According to r2SCAN meta-GGA, BaSn2S5 (Pccn) has a lattice parameter a of 6.703 angstrom and a lattice constant c of 11.562 angstrom. In experiments on it, a = 6.674, b = 10.607, c = 11.394 Å (293 K, diffraction, on the paper's own axes).

According to vdW-DF2, Ag8SiS6 (Pna21) (remark: it relaxed far from the starting structure) has a lattice parameter a of 15.795 angstrom, a unit-cell parameter b of 7.885 angstrom and a lattice constant c of 11.102 angstrom. In the lab, it shows a = 15.024, b = 7.428, c = 10.533 Å (diffraction, on the paper's own axes).

At the PBE0 level, AuI (P42/ncm) shows a lattice parameter a of 4.791 angstrom and a lattice constant c of 14.310 angstrom. Experimentally, AuI (P42/ncm) has a = 4.355, c = 13.709 Å (295 K, synchrotron powder XRD).

According to r2SCAN+rVV10, TmPt3 (Pm-3m) has a lattice parameter a of 4.037 angstrom. In experiments on it, a = 4.042 Å (ordered Cu3Au type).

According to RPBE, PrNi5 (P6/mmm) has a lattice parameter a of 5.041 angstrom and a lattice constant c of 4.010 angstrom. Experiment gives it a = 4.968, c = 3.973 Å (D2d).

At the rev-vdW-DF2 level, Ba3Tb2P4S16 (Pbcn) shows a lattice parameter a of 19.058 angstrom, a unit-cell parameter b of 10.246 angstrom and a lattice constant c of 12.610 angstrom. In experiments on it, a = 19.113, b = 10.261, c = 12.616 Å (293 K, diffraction, on the paper's own axes).

At the r2SCAN0 level, CoPS3 (C2/m) shows a lattice parameter a of 5.938 angstrom, a unit-cell parameter b of 10.293 angstrom, a lattice constant c of 6.950 angstrom and an interaxial angle β of 106.63 °. As measured, it has a = 5.899, b = 10.214, c = 6.666 Å (298 K, synchrotron powder XRD, on the paper's own axes).

According to AM05, Pd has a lattice parameter a of 3.871 angstrom. In the lab, it shows a = 3.89 Å (fcc, 298 K).

According to vdW-DF-cx, YbAs (Fm-3m) has a lattice parameter a of 5.716 angstrom. Experimentally, YbAs (Fm-3m) has a = 5.698 Å (diffraction).

According to r2SCAN+rVV10, Gd5Si3 (P63/mcm) has a lattice parameter a of 8.588 angstrom and a lattice constant c of 6.325 angstrom. As measured, Gd5Si3 (P63/mcm) has a = 8.513, c = 6.421 Å (diffraction).

At the rev-vdW-DF2 level, Nd3Ni13B2 (P6/mmm) shows a lattice parameter a of 4.999 angstrom and a lattice constant c of 10.886 angstrom. In experiments on it, a = 5.005, c = 10.904 Å (hexagonal, X-ray diffraction).

At the SCAN level, VOCl (Pmmn) shows a lattice parameter a of 3.304 angstrom, a unit-cell parameter b of 3.748 angstrom and a lattice constant c of 8.084 angstrom. As measured, VOCl (Pmmn) has a = 3.77, b = 3.297, c = 7.907 Å (orthorhombic Pmmn, paramagnetic, 150 K, neutron powder diffraction, on the paper's own axes).

At the B3LYP level, CsSnI3 (Pnma) (remark: it relaxed far from the starting structure) shows a lattice parameter a of 9.109 angstrom, a unit-cell parameter b of 12.701 angstrom and a lattice constant c of 8.845 angstrom. Experimentally, it has a = 10.35, b = 4.763, c = 17.684 Å (300 K, diffraction, on the paper's own axes).

According to B3LYP, LaIn3 (Pm-3m) has a lattice parameter a of 4.860 angstrom. As measured, it has a = 4.739 Å.

According to DFT (PBE), inverse spinel NiFe2O4 (Imma) has a lattice parameter a of 5.894 angstrom, a unit-cell parameter b of 5.929 angstrom and a lattice constant c of 8.292 angstrom.

According to LAK, Rb4Ge(P2S6)2 (C2/c) has a lattice parameter a of 12.379 angstrom, a unit-cell parameter b of 8.106 angstrom, a lattice constant c of 23.746 angstrom and an interaxial angle β of 100.25 °.